Computed values

Within RPBE, ZnO (zinc oxide) is found to have an isotropic shear modulus of 41.7 GPa, a tensile modulus (isotropic) of 112 GPa, an isotropic Poisson's ratio of 0.340, a stiffness matrix element C11 of 176 GPa, a stiffness matrix element C12 of 93.8 GPa and a stiffness matrix element C13 of 80.2 GPa. In experiments on ZnO (P63mc), the shear modulus is 46 GPa (wurtzite, Voigt average from measured single-crystal stiffnesses), the Young's modulus is 124 GPa (298 K), the Poisson's ratio is 0.353 (wurtzite, single crystal, average computed from measured stiffnesses), the C11 is 209.7 GPa (zincite, single crystal, 298 K), the C12 is 121 GPa (wurtzite) and the C13 is 105.1 GPa (single crystal). Within RPBE, YbP (Fm-3m) is found to have an isotropic shear modulus of 36.0 GPa, a tensile modulus (isotropic) of 90.1 GPa, an isotropic Poisson's ratio of 0.252, a stiffness matrix element C11 of 147 GPa, a stiffness matrix element C12 of 17.5 GPa and a stiffness matrix element C13 of 17.5 GPa. Measurements on YbP (Fm-3m) find a C11 of 270.3 GPa (NaCl structure, single crystal, Brillouin scattering) and a C12 of 150.4 GPa (NaCl structure, single crystal, Brillouin scattering). Within vdW-DF2, Ca$_2$MgSi$_2$O$_7$ (dicalcium magnesium disilicate) (P$\bar{4}$2$_1$m, no. 113) is found to have an isotropic shear modulus of 36.9 GPa, a tensile modulus (isotropic) of 97.1 GPa, an isotropic Poisson's ratio of 0.317, a stiffness matrix element C11 of 146 GPa, a stiffness matrix element C12 of 81.3 GPa and a stiffness matrix element C13 of 47.2 GPa. Experimentally, it has a C11 of 175 GPa (295 K, piezoelectric resonance) and a C13 of 66 GPa (295 K, piezoelectric resonance). Within RPBE, Ni$_3$Ce$_7$ (P6$_3$mc, no. 186) is found to have an isotropic shear modulus of 17.2 GPa, a tensile modulus (isotropic) of 43.4 GPa, an isotropic Poisson's ratio of 0.260, a stiffness matrix element C11 of 51.9 GPa, a stiffness matrix element C12 of 19.3 GPa and a stiffness matrix element C13 of 17.0 GPa. B$_6$O (boron suboxide) (R$\bar{3}$m, no. 166) was studied in r2SCAN0, where its isotropic shear modulus equals 230 GPa, its tensile modulus (isotropic) equals 526 GPa, its isotropic Poisson's ratio equals 0.145, its stiffness matrix element C11 equals 645 GPa, its stiffness matrix element C12 equals 133 GPa and its stiffness matrix element C13 equals 48.7 GPa. As measured, it has a shear modulus of 204 GPa (isotropic average) and a Young's modulus of 459 GPa (ceramic, 298 K, with <1% B2O3, extrapolated to zero porosity). Within revTPSS, β-brass (CuZn) (Pm-3m) is found to have an isotropic shear modulus of 41.9 GPa, a tensile modulus (isotropic) of 115 GPa, an isotropic Poisson's ratio of 0.368, a stiffness matrix element C11 of 155 GPa, a stiffness matrix element C12 of 140 GPa and a stiffness matrix element C13 of 140 GPa. As measured, it has a shear modulus of 36.9 GPa (298 K, Hill average of single-crystal elastic constants, ultrasonic), a Poisson's ratio of 0.356 (298 K, adiabatic, Hill average of single-crystal elastic constants, ultrasonic), a C11 of 140 GPa (0 K, ultrasonic pulse-echo down to 4.2 K) and a C12 of 109.7 GPa (single crystal). As measured, CuZn (bcc) has a Young's modulus of 98.067 GPa (polycrystal). Within vdW-DF3-opt2, scheelite-type zirconium germanate is found to have an isotropic shear modulus of 91.5 GPa, a tensile modulus (isotropic) of 241 GPa, an isotropic Poisson's ratio of 0.315, a stiffness matrix element C11 of 397 GPa, a stiffness matrix element C12 of 170 GPa and a stiffness matrix element C13 of 132 GPa. Within DFT (LDA), hcp Ho (P63/mmc) is found to have an isotropic shear modulus of 28.1 GPa, a tensile modulus (isotropic) of 70.4 GPa, an isotropic Poisson's ratio of 0.253, a stiffness matrix element C11 of 83.6 GPa, a stiffness matrix element C12 of 25.0 GPa and a stiffness matrix element C13 of 28.7 GPa. Experiment gives it a shear modulus of 26.3 GPa (hexagonal), a Young's modulus of 67 GPa (298 K), a Poisson's ratio of 0.255 (derived from other measured elastic data), a C11 of 77.2 GPa (hcp, 300 K), a C12 of 25.6 GPa (295 K, measured values compiled by Hearmon) and a C13 of 21 GPa (hexagonal, single crystal, 298 K). Within optB88-vdW, Au (gold) is found to have an isotropic shear modulus of 16.6 GPa, a tensile modulus (isotropic) of 47.9 GPa, an isotropic Poisson's ratio of 0.444, a stiffness matrix element C11 of 154 GPa, a stiffness matrix element C12 of 136 GPa and a stiffness matrix element C13 of 136 GPa. As measured, Au (Fm-3m) has a shear modulus of 27 GPa (fcc), a Young's modulus of 79 GPa (annealed), a Poisson's ratio of 0.42 (fcc), a C11 of 192.44 GPa (single crystal, 296.5 K) and a C12 of 157 GPa (fcc). NaCl-type cesium fluoride was studied in BEEF-vdW, where its isotropic shear modulus equals 8.72 GPa, its tensile modulus (isotropic) equals 22.6 GPa, its isotropic Poisson's ratio equals 0.294, its stiffness matrix element C11 equals 33.8 GPa, its stiffness matrix element C12 equals 10.5 GPa and its stiffness matrix element C13 equals 10.5 GPa. As measured, it has a shear modulus of 9.61 GPa (NaCl structure, polycrystal, 298 K, Voigt-Reuss-Hill average of single-crystal constants, from single-crystal elastic constants), a Young's modulus of 25.41 GPa (NaCl structure, polycrystal, 298 K, Voigt-Reuss-Hill average of single-crystal constants, from single-crystal elastic constants), a Poisson's ratio of 0.323 (NaCl structure, polycrystal, 298 K, Voigt-Reuss-Hill average of single-crystal constants, from single-crystal elastic constants), a C11 of 44.06 GPa (NaCl structure, single crystal, 298 K, adiabatic, ultrasonic) and a C12 of 13.8 GPa (NaCl structure). Pt (Fm-3m) was studied in vdW-DF3-opt2, where its isotropic shear modulus equals 55.6 GPa, its tensile modulus (isotropic) equals 156 GPa, its isotropic Poisson's ratio equals 0.402, its stiffness matrix element C11 equals 326 GPa, its stiffness matrix element C12 equals 237 GPa and its stiffness matrix element C13 equals 237 GPa. In experiments on Pt (Fm-3m), the shear modulus is 60.9 GPa (fcc), the Young's modulus is 168 GPa (fcc), the Poisson's ratio is 0.39, the C11 is 347 GPa (cubic, single crystal, 298 K) and the C12 is 251 GPa (fcc). Within revPBE+D3, rhombohedral Sb (R-3m) is found to have an isotropic shear modulus of 35.9 GPa, a tensile modulus (isotropic) of 87.2 GPa, an isotropic Poisson's ratio of 0.215, a stiffness matrix element C11 of 113 GPa, a stiffness matrix element C12 of 24.6 GPa and a stiffness matrix element C13 of 32.8 GPa. Experiment gives it a shear modulus of 19.8 GPa, a Young's modulus of 77.9 GPa (298 K), a Poisson's ratio of 0.251, a C11 of 101.3 GPa (single crystal, 295 K), a C12 of 34.5 GPa (single crystal, 295 K) and a C13 of 29.2 GPa (single crystal, 295 K). Within DFT (LDA), rock-salt europium sulfide is found to have an isotropic shear modulus of 48.6 GPa, a tensile modulus (isotropic) of 118 GPa, an isotropic Poisson's ratio of 0.211, a stiffness matrix element C11 of 186 GPa, a stiffness matrix element C12 of 8.9 GPa and a stiffness matrix element C13 of 8.9 GPa. Experiment gives it a C11 of 131 GPa (cubic, 77 K) and a C12 of 11 GPa (ultrasonic velocity). rock-salt rubidium fluoride (Fm$\bar{3}$m, no. 225) was studied in MS2, where its isotropic shear modulus equals 14.6 GPa, its tensile modulus (isotropic) equals 37.4 GPa, its isotropic Poisson's ratio equals 0.284, its stiffness matrix element C11 equals 60.2 GPa, its stiffness matrix element C12 equals 13.2 GPa and its stiffness matrix element C13 equals 13.2 GPa. As measured, it has a shear modulus of 12.7 GPa (single crystal, Voigt-Reuss-Hill average of single-crystal constants), a Young's modulus of 33.35 GPa (NaCl structure, polycrystal, 298 K, Voigt-Reuss-Hill average of single-crystal constants, from single-crystal elastic constants), a Poisson's ratio of 0.276 (298.15 K), a C11 of 55.2 GPa (NaCl type, single crystal, 298 K) and a C12 of 13.95 GPa (300 K). rock-salt tantalum carbide (Fm$\bar{3}$m, no. 225) was studied in LAK, where its isotropic shear modulus equals 233 GPa, its tensile modulus (isotropic) equals 568 GPa, its isotropic Poisson's ratio equals 0.218, its stiffness matrix element C11 equals 745 GPa, its stiffness matrix element C12 equals 131 GPa and its stiffness matrix element C13 equals 131 GPa. In the lab, TaC (Fm-3m) shows a shear modulus of 220 GPa (B1, 300 K), a Young's modulus of 550 GPa, a Poisson's ratio of 0.24 (298 K), a C11 of 550 GPa (B1, single crystal, neutron data) and a C12 of 150 GPa (B1, single crystal, neutron data). Within PBE0, Cs2AgBiBr6 (Fm-3m) is found to have an isotropic shear modulus of 7.84 GPa, a tensile modulus (isotropic) of 21.0 GPa, an isotropic Poisson's ratio of 0.337, a stiffness matrix element C11 of 33.9 GPa, a stiffness matrix element C12 of 15.1 GPa and a stiffness matrix element C13 of 15.1 GPa. Experiment gives it a Young's modulus of 22.6 GPa, a C11 of 44.52 GPa (single crystal, inelastic X-ray scattering) and a C12 of 17.6 GPa (by inelastic x-ray scattering, on a single crystal). Within DFT (LDA), 3C-silicon carbide is found to have an isotropic shear modulus of 193 GPa, a tensile modulus (isotropic) of 453 GPa, an isotropic Poisson's ratio of 0.171, a stiffness matrix element C11 of 403 GPa, a stiffness matrix element C12 of 143 GPa and a stiffness matrix element C13 of 143 GPa. Experimentally, SiC (F-43m) has a shear modulus of 191 GPa (β), a Young's modulus of 480 GPa (β, single crystal, whisker), a Poisson's ratio of 0.14 (3C (β)), a C11 of 390 GPa (cubic) and a C12 of 142 GPa (zinc blende (3C, beta), quoted earlier experiment). antifluorite Na2S (Fm-3m) was studied in BLYP, where its isotropic shear modulus equals 18.0 GPa, its tensile modulus (isotropic) equals 44.0 GPa, its isotropic Poisson's ratio equals 0.223, its stiffness matrix element C11 equals 52.2 GPa, its stiffness matrix element C12 equals 13.6 GPa and its stiffness matrix element C13 equals 13.6 GPa. In experiments on it, the C11 is 81.4 GPa (antifluorite) and the C12 is 33.4 GPa (antifluorite). Within r2SCAN0, wurtzite zinc sulfide (P6$_3$mc, no. 186) is found to have an isotropic shear modulus of 35.7 GPa, a tensile modulus (isotropic) of 93.2 GPa, an isotropic Poisson's ratio of 0.307, a stiffness matrix element C11 of 131 GPa, a stiffness matrix element C12 of 61.1 GPa and a stiffness matrix element C13 of 47.3 GPa. As measured, ZnS (P63mc) has a shear modulus of 33.3 GPa (single crystal), a Young's modulus of 87.3 GPa (single crystal), a Poisson's ratio of 0.31 (single crystal), a C11 of 122 GPa (single crystal, ultrasonic), a C12 of 59 GPa (single crystal, ultrasonic) and a C13 of 50.9 GPa. Fe$_4$O$_5$ (Cmcm, no. 63) was studied in revPBE, where its isotropic shear modulus equals 52.2 GPa, its tensile modulus (isotropic) equals 142 GPa, its isotropic Poisson's ratio equals 0.356, its stiffness matrix element C11 equals 279 GPa, its stiffness matrix element C12 equals 121 GPa and its stiffness matrix element C13 equals 108 GPa. Within r2SCANh, CaTiSiO$_5$ (calcium titanium silicate) (C2/c, no. 15) is found to have an isotropic shear modulus of 77.9 GPa, a tensile modulus (isotropic) of 197 GPa, an isotropic Poisson's ratio of 0.265, a stiffness matrix element C11 of 213 GPa, a stiffness matrix element C12 of 82.5 GPa and a stiffness matrix element C13 of 67.3 GPa. jadarite (LiNaHSiB$_3$O$_8$) was studied in DFT (r2SCAN), where its isotropic shear modulus equals 37.7 GPa, its tensile modulus (isotropic) equals 92.8 GPa, its isotropic Poisson's ratio equals 0.232, its stiffness matrix element C11 equals 125 GPa, its stiffness matrix element C12 equals 28.0 GPa and its stiffness matrix element C13 equals 11.2 GPa. Within r2SCAN0, antifluorite diberyllium boride is found to have an isotropic shear modulus of 104 GPa, a tensile modulus (isotropic) of 253 GPa, an isotropic Poisson's ratio of 0.221, a stiffness matrix element C11 of 246 GPa, a stiffness matrix element C12 of 104 GPa and a stiffness matrix element C13 of 104 GPa. Measurements on it find a shear modulus of 130 GPa (ceramic, contains BeO and BeB2 impurities, some porosity). O'3-NaNiO2 (C2/m) was studied in r2SCAN+U, where its isotropic shear modulus equals 80.6 GPa, its tensile modulus (isotropic) equals 199 GPa, its isotropic Poisson's ratio equals 0.237, its stiffness matrix element C11 equals 215 GPa, its stiffness matrix element C12 equals 74.7 GPa and its stiffness matrix element C13 equals 59.9 GPa. Within r2SCAN+rVV10, RbTiO(PO$_4$) (rubidium titanyl phosphate) (Pna2$_1$, no. 33) is found to have an isotropic shear modulus of 56.8 GPa, a tensile modulus (isotropic) of 142 GPa, an isotropic Poisson's ratio of 0.246, a stiffness matrix element C11 of 173 GPa, a stiffness matrix element C12 of 45.4 GPa and a stiffness matrix element C13 of 51.1 GPa. gadolinium aluminate perovskite was studied in r2SCAN+D3, where its isotropic shear modulus equals 126 GPa, its tensile modulus (isotropic) equals 315 GPa, its isotropic Poisson's ratio equals 0.248, its stiffness matrix element C11 equals 314 GPa, its stiffness matrix element C12 equals 125 GPa and its stiffness matrix element C13 equals 125 GPa. In the lab, GdAlO3 (Pnma) shows a shear modulus of 120 GPa (perovskite, isotropic aggregate). Within DFT (r2SCAN), LiGaO$_2$ (lithium gallate) (Pna2$_1$, no. 33) is found to have an isotropic shear modulus of 50.2 GPa, an isotropic Poisson's ratio of 0.282, a stiffness matrix element C11 of 184 GPa, a stiffness matrix element C12 of 78.1 GPa, a stiffness matrix element C13 of 57.5 GPa and a stiffness matrix element C33 of 165 GPa. Within r2SCANh, hcp chromium monohydride is found to have an isotropic shear modulus of 78.8 GPa, a tensile modulus (isotropic) of 188 GPa, an isotropic Poisson's ratio of 0.191, a stiffness matrix element C11 of 221 GPa, a stiffness matrix element C12 of 52.5 GPa and a stiffness matrix element C13 of 49.1 GPa. W$_5$B$_{21}$ (P6$_3$/m, no. 176) was studied in AM05, where its isotropic shear modulus equals 254 GPa, its tensile modulus (isotropic) equals 593 GPa and its isotropic Poisson's ratio equals 0.169. Within vdW-DF-cx, alpha-tin (Fd$\bar{3}$m, no. 227) is found to have an isotropic shear modulus of 21.2 GPa, a tensile modulus (isotropic) of 54.2 GPa, an isotropic Poisson's ratio of 0.278, a stiffness matrix element C11 of 60.3 GPa, a stiffness matrix element C12 of 30.9 GPa and a stiffness matrix element C13 of 30.9 GPa. In the lab, it shows a C11 of 69 GPa (cubic, single crystal) and a C12 of 29 GPa (diamond). In the lab, Sn (I41/amd) shows a shear modulus of 20.8 GPa. In the lab, Sn (tetragonal, I41/amd) shows a Young's modulus of 49.9 GPa and a Poisson's ratio of 0.33 (298 K). Rb$_2$CuCl$_4$ (rubidium tetrachlorocuprate) (Cmce, no. 64) was studied in revTPSS, where its isotropic shear modulus equals 7.91 GPa, its tensile modulus (isotropic) equals 20.0 GPa, its isotropic Poisson's ratio equals 0.268, its stiffness matrix element C11 equals 32.6 GPa, its stiffness matrix element C12 equals 8.8 GPa and its stiffness matrix element C13 equals 8.8 GPa. Within r2SCAN+D4, LaB6 (Pm-3m) is found to have an isotropic shear modulus of 143 GPa, a tensile modulus (isotropic) of 340 GPa, an isotropic Poisson's ratio of 0.191, a stiffness matrix element C11 of 502 GPa, a stiffness matrix element C12 of 24.2 GPa and a stiffness matrix element C13 of 24.2 GPa. Experimentally, it has a Young's modulus of 478 GPa (CaB6 type), a Poisson's ratio of 0.2, a C11 of 453 GPa and a C12 of 18.2 GPa (single crystal, 300 K, sound velocity).